Simulation summary

Within DFT-PBE, B11 TiAu (P4/nmm, #129) is found to have a cell volume per atom of 17.1 Å³ per atom. When TiAu (Pm-3m) is measured, the volume is 17.23 Å³/atom (diffraction).
dicalcium nitride (R$\bar{3}$m, #166) was studied in r2SCAN+D3, where its cell volume per atom equals 23.4 Å³ per atom. Measurements on Ca2N (R-3m) find a volume of 24.02 Å³/atom (298 K, diffraction).
MoPt (Pmma) was studied in PET-MAD (a learned potential that was trained on r2SCAN), at its own relaxed structure and not DFT's, where its cell volume per atom equals 15.1 Å³ per atom.
tellurium tetrachloride (C2/c, #15) was studied in DFT-PBE (remark: it relaxed far from the starting structure), where its cell volume per atom equals 39.7 Å³ per atom. Measurements on it find a volume of 29.59 Å³/atom (173 K, diffraction).
β-NbPt$_{3}$ was studied in PBE+D3, where its cell volume per atom equals 15.4 Å³ per atom. Measurements on it find a volume of 15.35 Å³/atom (diffraction).
Li2MoO4 (R-3) was studied in SCAN, where its cell volume per atom equals 13.3 Å³ per atom. When it is measured, the volume is 13.49 Å³/atom (150 K, diffraction).
trinickel boride (Pnma, #62) was studied in MS2, where its cell volume per atom equals 9.1 Å³ per atom. As measured, Ni3B (Pnma) has a volume of 9.48 Å³/atom (293 K, diffraction).
CaCl2-type CaBr2 (Pnnm) was studied in revPBE, where its cell volume per atom equals 36.3 Å³ per atom. As measured, it has a volume of 32.74 Å³/atom (diffraction).
Within revPBE+D3, D022 VNi$_{3}$ is found to have a cell volume per atom of 10.7 Å³ per atom. Experiment gives it a volume of 11.31 Å³/atom (diffraction).
In2BP3O12 (P63/m) was studied in DFT (LDA), where its cell volume per atom equals 12.2 Å³ per atom. When it is measured, the volume is 12.42 Å³/atom (293 K, diffraction).
Within revTPSS, TlAsS$_{2}$ (P2$_{1}$/c, #14) is found to have a cell volume per atom of 26.1 Å³ per atom. In experiments on it, the volume is 25.73 Å³/atom (diffraction).
Within BLYP, L10 platinum manganese is found to have a cell volume per atom of 15.4 Å³ per atom. Experimentally, it has a volume of 13.79 Å³/atom (diffraction).
Within DFT (r2SCAN), CaC2 (I4/mmm) is found to have a cell volume per atom of 16.1 Å³ per atom. In experiments on CaC2 (P-1), the volume is 16.32 Å³/atom (diffraction).
hcp yttrium (P6$_{3}$/mmc, #194) was studied in r2SCANh, where its cell volume per atom equals 34.0 Å³ per atom. Experiment gives Y (P63/mmc) a volume of 33.79 Å³/atom (diffraction).
cubic yttrium oxide (Ia$\bar{3}$, #206) was studied in r2SCAN0, where its cell volume per atom equals 14.8 Å³ per atom. Experimentally, Y2O3 (Ia-3) has a volume of 15.07 Å³/atom (298 K, diffraction).
Within AM05, indium hydroxide (R$\bar{3}$, #148) is found to have a cell volume per atom of 8.9 Å³ per atom.
Within RPBE, KInS$_{2}$ (C2/c, #15) is found to have a cell volume per atom of 31.3 Å³ per atom. Experiment gives KInS2 (C2/c) a volume of 27.91 Å³/atom (diffraction).
nickelphosphide (trinickel phosphide) was studied in vdW-DF3-opt2, where its cell volume per atom equals 10.8 Å³ per atom. Experimentally, it has a volume of 10.98 Å³/atom (diffraction).
CsCl-type ScPt was studied in BLYP, where its cell volume per atom equals 18.8 Å³ per atom. In experiments on it, the volume is 17.45 Å³/atom (diffraction).
Within LAK, rock-salt yttrium antimonide (Fm$\bar{3}$m, #225) is found to have a cell volume per atom of 31.3 Å³ per atom. As measured, it has a volume of 29.28 Å³/atom (diffraction).
Within vdW-DF2, szomolnokite (FeSO$_{4}$·H$_{2}$O) (C2/c, #15) is found to have a cell volume per atom of 10.8 Å³ per atom. In the lab, it shows a volume of 10.12 Å³/atom (298 K, diffraction).
disodium octaborate (P2$_{1}$/c, #14) was studied in DFT-PBEsol, where its cell volume per atom equals 10.7 Å³ per atom. Measurements on it find a volume of 10.60 Å³/atom (diffraction).
Within PBE+D3, Cu2Sb (P4/nmm) is found to have a cell volume per atom of 15.7 Å³ per atom. In the lab, it shows a volume of 16.28 Å³/atom (diffraction).
Pb$_{3}$Bi(PO$_{4}$)$_{3}$ (Cc, #9) was studied in optB86b-vdW, where its cell volume per atom equals 14.8 Å³ per atom.